First-principles data

According to DFT-r2SCAN, a (110) slab of tetragonal NaYAgIn (P4mm) (10.3 Å thick layer) has a vacuum work function of 3.19 eV.
According to DFT-PBEsol, a (100) slab of tetragonal TaWMo (I4mm) (6.4 Å thick layer) has a mean nearest-neighbor separation of 2.609 Å, a film thickness measured between the outermost atomic centers of 4.818 Å and a minimum nearest-neighbour distance of 2.526 Å.
According to HSE06+D3(BJ)-ATM, Hf<sub>Si</sub><sup>0</sup> (site 2 of 2) in orthorhombic ZrSnHf<sub>2</sub>Si<sub>4</sub>O<sub>16</sub> (Immm) (24-atom supercell) has a calculated largest spacing between adjacent energy levels near the Fermi level of 4.216 eV and a calculated energy gap between occupied and unoccupied states of 4.216 eV.
At the DFT (LDA) level, a 2D slab of tetragonal CuSnO<sub>2</sub> (P4mm) (layer count 1) (remark: doubtful) shows a DOS within ~0.2 eV of E<sub>F</sub> of 0.251 states/eV per atom.
According to MACE-MPA-0 (machine-learned potential), AuCu3 (P-6m2) has an isotropic shear modulus μ (Hill approximation) of 37.73 GPa, a Young's modulus E in the Hill approximation of 103.2 GPa, a C11 of 191.3 GPa, a C12 of 120.3 GPa, a C13 of 87.45 GPa and a C33 of 193.3 GPa. In the lab, AuCu3 (fcc, Fm-3m) shows a Young's modulus of 114.74 GPa (polycrystal).
According to DFT-PBE, a (001) slab of rutile HfO<sub>2</sub> (P4<sub>2</sub>/mnm) (4.8 Å thick layer) has an electron affinity χ of 2.23 eV. When HfO2 (phase not stated) is measured, the electron affinity is 2.7 eV.
At the DFT-PBE level, antifluorite Rh<sub>2</sub>P (remark: doubtful: it includes the strain energy of another functional's geometry) shows a ΔE<sub>f</sub> of -0.76 eV per atom.
At the DFT-PBE level, a (001)-oriented slab of BaAgO<sub>2</sub> (thickness ≈ 9 Å, indices referred to the ordered cell, Mg substituted for the outermost Ba) shows a calculated bandgap of 0.58 eV.
At the DFT-PBE level, spinel CdIn<sub>2</sub>O<sub>4</sub> (Fd-3m) shows a bulk elastic modulus of 126 GPa.
At the DFT-PBE level, Ca<sub>La</sub> (site 1 of 3) in monoclinic Cs<sub>3</sub>La<sub>3</sub>Si<sub>2</sub>I<sub>4</sub> (Cc) (1-in-6 replacement) shows a substitution energy E<sub>sub</sub> of 0.31 eV.
At the DFT-PBE level, a (11-20) slab of rhombohedral In<sub>4</sub>NP<sub>3</sub> (R3m) (4.1 Å thick layer) shows an IP of 5.42 eV.
According to DFT-PBEsol, tetragonal CuAlCr<sub>4</sub>S<sub>8</sub> (I-4m2) (remark: doubtful: the moment doesn't fit the electron count, so bands are partly filled on this k-mesh) has a maximum atom-resolved spin moment of 2.885 μB. Experiment gives CuAlCr4S8 (orthorhombic distorted breathing pyrochlore, Imm2) an ordered moment of 2.2 μB (for Cr, 2 K, powder neutron diffraction).
According to DFT-PBE, hexagonal Zr<sub>4</sub>CdAlC<sub>2</sub> (P-6m2) ((0001) biaxial strain, ε<sub>∥</sub> = -0.75%) has a DOS within ~0.4 eV of E<sub>F</sub> of 0.548 states/eV per atom.
At the DFT-PBE level, the (100) surface of Au2SnTe3 (Imm2) (9.1 Å film) (remark: doubtful: it includes the strain energy of another functional's geometry) shows a surface energy per unit area of 0.21 J/m².
At the DFT (LDA) level, Ge substituting for Ga (site 1 of 3) in ScGa3Al2N6 (P3m1) (1 in 9) shows a unit cell dimension a of 3.170 Å, a unit-cell edge length c of 15.60 Å, an average nearest-neighbor distance at the 4-coordinate dopant site of 1.884 Å and a ΔV/V (per-atom volumes) of 0.407 %.
At the MACE-MPA-0 (machine-learned potential) level, monoclinic LaYTaNbO<sub>8</sub> (P2) shows a polycrystalline shear wave velocity of 2.997 km s⁻¹ and a θ<sub>D</sub> from elastic constants of 420.3 K.
At the RPBE level, TiGeSi (C2/c) shows a DOS within ~0.4 eV of E<sub>F</sub> of 0.372 states/eV per atom.
At the DFT-PBEsol level, the (10-10) surface of MnNbC2 (P63/mmc) (9.8 Å film) (remark: doubtful) shows a mean nearest-neighbor separation of 1.958 Å, a film thickness measured between the outermost atomic centers of 9.116 Å and a minimum nearest-neighbour distance of 1.477 Å.
At the DFT-r2SCAN level, monoclinic ordered Hf<sub>0.8</sub>Zr<sub>0.2</sub>C (C2/m) shows a DOS within ~0.2 eV of E<sub>F</sub> of 0.123 states/eV per atom.
According to MACE-MPA-0 (machine-learned potential), Li<sub>Ag</sub> (next to 8 Ag, 2 Au and 2 Sn) in monoclinic AuAg<sub>9</sub>InSn (Pm) (1-in-18 replacement) (remark: doubtful) has a substitution energy E<sub>sub</sub> of -0.78 eV.
According to MACE-MPA-0 (machine-learned potential), tetragonal VCoCu (I4mm) has an isotropic shear modulus μ (Hill approximation) of 35.86 GPa, a Young's modulus E in the Hill approximation of 100.3 GPa, a C11 of 186.3 GPa, a C12 of 185.9 GPa, a C13 of 127.9 GPa and a C33 of 222.7 GPa.
At the DFT-PBE level, a (110) slab of cubic AlP (7.8 Å thick layer) shows a surface energy per unit area of 0.88 J/m².
At the DFT-r2SCAN level, a (110) slab of orthorhombic ZrSi<sub>2</sub> (Fddd) (11.0 Å thick layer) shows a vacuum work function of 3.75 eV. When ZrSi2 (Cmcm) is measured, the work function is 3.95 eV.
According to rSCAN, Sb<sub>i</sub><sup>0</sup> in tetragonal LiSb (P4/mmm) (32-atom supercell) has a DOS within ~0.4 eV of E<sub>F</sub> of 0.309 states/eV per atom.